RbKPtTe2(100) slab (Imm2), d_slab = 8.0 Å by DFT-HSE06 → calculated band gap 0.00 eV
BaTa2Se6 (C2/m) by vdW-DF3-opt1 → calculated band gap 0.80 eV
InGa4Sb5 (I-4), (100) surface, 19.6 Å film by DFT-r2SCAN → calculated band gap 0.77 eV
TiW4(110) slab (I4/m), d_slab = 10.0 Å by r²SCAN+rVV10 → calculated band gap 0.00 eV
SrCu2As2 (P4/nmm) by DFT-HSE06 → calculated band gap 0.00 eV [experiment: SrCu2As2 (I4/mmm): band gap = 0 eV (metallic, no gap)]
Ru2RhCo3(11-20) slab (P3m1), d_slab = 7.9 Å by DFT-PBEsol → calculated band gap 0.00 eV
Au2Sn2Sb (Cmc21) by DFT-HSE06 → calculated band gap 0.00 eV
ordered GaTe0.5S0.5 (C2/m), two-dimensional structure, thickness of 2 layers by LDA (VWN) → calculated band gap 0.93 eV
Mg4CuGa (C2/c) by optB86b-vdW → calculated band gap 0.00 eV
corundum-type In2O3 (R-3c), (11-20) surface, 11.0 Å film by DFT-HSE06 → calculated band gap 2.01 eV [experiment: bulk In2O3 (corundum type, R-3c): band gap = 3.0 eV (approximate)]
K2LiAlP2 (Ibam) by DFT-r2SCAN → calculated band gap 2.29 eV
B5PAs2Sb2 (Imm2), (010) surface, 6.9 Å film by DFT-HSE06 → calculated band gap 0.81 eV
AuBi2Te (R-3m), (11-20) surface, 8.3 Å film by DFT-r2SCAN → calculated band gap 0.00 eV
Nb5Cr(010) slab (Cmmm), d_slab = 20.0 Å by DFT-HSE06 → calculated band gap 0.00 eV
InBr2 (Pnna) by DFT-r2SCAN → calculated band gap 2.57 eV
Y2Se2Te (Immm) by r²SCAN+SOC → calculated band gap 1.70 eV
ordered FrBr0.4I0.6(110) slab (C2/m), d_slab = 10.1 Å by r²SCAN+D3(BJ)-ATM → calculated band gap 3.87 eV
Hf5Co4Zn(110) slab (P4/mmm), d_slab = 6.7 Å by DFT-HSE06 → calculated band gap 0.00 eV
Y5Bi4Se(100) slab (I4/m), d_slab = 4.8 Å by DFT-HSE06 → calculated band gap 0.00 eV
ordered Mg0.4Cd0.2Zn0.4Se(11-20) slab (R3m), d_slab = 4.1 Å by DFT-PBEsol → calculated band gap 2.29 eV
Cs3PSe3 (R3m) by DFT-HSE06 → calculated band gap 2.90 eV
Ni9AgAu2C3 (P-3m1) by DFT-r2SCAN → calculated band gap 0.00 eV
CuPN2 (Fdd2) by DFT-HSE06 → calculated band gap 3.31 eV
ordered InAs0.2Sb0.8 (I-4) by DFT-HSE06 → calculated band gap 0.27 eV
Fe4Co3 (R-3m) by DFT-HSE06 → calculated band gap 0.00 eV
In5P3Sb2 (Imm2) by ωB97X (remark: doubtful: the run may have ended in a false, metastable or unconverged electronic or spin state) → calculated band gap 4.05 eV
MoNi2Si2 (P4/mbm), (100) surface, 10.1 Å film by HISS → calculated band gap 0.00 eV
LaYAgZn (P4mm) by DFT-HSE06 → calculated band gap 0.00 eV
Ti4Ta2C5(110) slab (C2/m), d_slab = 13.3 Å by DFT-HSE06 → calculated band gap 0.00 eV
LaRuCo2 (R3m) by DFT-HSE06 → calculated band gap 0.00 eV
TiMnO4(001) slab (P2/c), d_slab = 4.9 Å by DFT-HSE06 (remark: not the ground state) → calculated band gap 2.33 eV
Nb3VN4 (P3m1) by DFT-PBEsol → calculated band gap 0.00 eV